PBE run on BaTiO3 (space group Amm2, no. 38), +3% uniaxial strain along [010] finished: volume = 13.8 Å³ per atom [experimental value: unstrained BaTiO3 (Amm2): volume 12.87 Å³/atom (diffraction)]
PET-MAD-S 1.6 (machine-learned potential) run on CdS (space group P63mc), at 4.5 GPa finished: volume = 23.8 Å³ per atom [experimental value: CdS (F-43m) at ambient pressure: volume 24.81 Å³/atom (diffraction)]
PBEsol run on InAl7N8 (space group Cm) finished: volume = 11.0 Å³ per atom
PBE+U run on KLi2MnO3 (space group Cmcm, no. 63) finished: volume = 12.8 Å³ per atom
RPBE run on fcc Ti finished: volume = 18.0 Å³ per atom [experimental value: Ti (P63/mmc): volume 17.64 Å³/atom (diffraction)]
PBEsol run on Sn3Hf3P5N3 (space group P-6, no. 174) finished: volume = 22.8 Å³ per atom
MACE-MPA-0 (machine-learned potential) run on LiMn2O3 (space group C2/c, no. 15) (remark: not the ground state) finished: volume = 10.5 Å³ per atom
PET-OMat-S (machine-learned potential) run on Fe3PtNi3 (space group R3m, no. 160), -2.4% biaxial strain in the (0001) plane finished: volume = 11.7 Å³ per atom
PET-OMat-S (machine-learned potential) run on Co2PtNiSi4 (space group Pm), -1% biaxial strain in the (001) plane finished: volume = 12.6 Å³ per atom
PBE+D3(BJ) run on CuInO2 (space group P4mm, no. 99), at 4 GPa (remark: doubtful) finished: volume = 11.7 Å³ per atom [experimental value: CuInO2 (R-3m) at ambient pressure: volume 13.60 Å³/atom (diffraction)]
PBE run on NbRuB (space group P-62m, no. 189) finished: volume = 12.3 Å³ per atom
LDA run on BiCuSeO (space group P4/nmm), at 5 GPa finished: volume = 16.0 Å³ per atom
r2SCAN run on Sr3HfTi2O9 (space group Cmmm, no. 65) finished: volume = 12.6 Å³ per atom
vdW-DF-cx run on MoVS4 (space group P-6m2), at 1 GPa finished: volume = 16.9 Å³ per atom
PBEsol run on orthorhombic BaBr2 finished: volume = 32.7 Å³ per atom [experimental value: volume 33.90 Å³/atom (diffraction)]
PET-OMat-S (machine-learned potential) run on Hf2Ti3N5 (space group C2/m, no. 12), +0.75% uniaxial strain along [001] finished: volume = 10.6 Å³ per atom
CHGNet 0.3.0 (machine-learned potential) run on w-BAs, -1% biaxial strain in the (0001) plane finished: volume = 14.0 Å³ per atom [experimental value: unstrained BAs (F-43m): volume 13.63 Å³/atom (diffraction)]
PBEsol run on Ag4Cu5Sn2Sb (space group Cm, no. 8), -1.5% biaxial strain in the (001) plane finished: volume = 15.8 Å³ per atom
PBEsol run on Ti6ZnSn (space group P-6m2, no. 187), -0.5% biaxial strain in the (11-20) plane finished: volume = 16.4 Å³ per atom
PET-OMAD-S (machine-learned potential) run on rutile GeO2, -0.5% biaxial strain in the (001) plane finished: volume = 9.4 Å³ per atom [experimental value: unstrained GeO2 (P42/mnm): volume 9.21 Å³/atom (diffraction)]
PBEsol run on Sr2ZrHfO6 (space group P4/mcc, no. 124) finished: volume = 13.6 Å³ per atom
MACE-MPA-0+D3(BJ) (machine-learned potential) run on Bi2O3 (space group Fd-3m, no. 227) finished: volume = 17.7 Å³ per atom [experimental value: Bi2O3 (P-421c): volume 16.88 Å³/atom (diffraction)]
PET-OMat-S (machine-learned potential) run on Au7Ag3Sn2Bi3 (space group P3m1), at 4.5 GPa finished: volume = 22.4 Å³ per atom
r2SCAN run on Co3Zn2O8 (space group P63mc, no. 186), -1% biaxial strain in the (0001) plane finished: volume = 9.7 Å³ per atom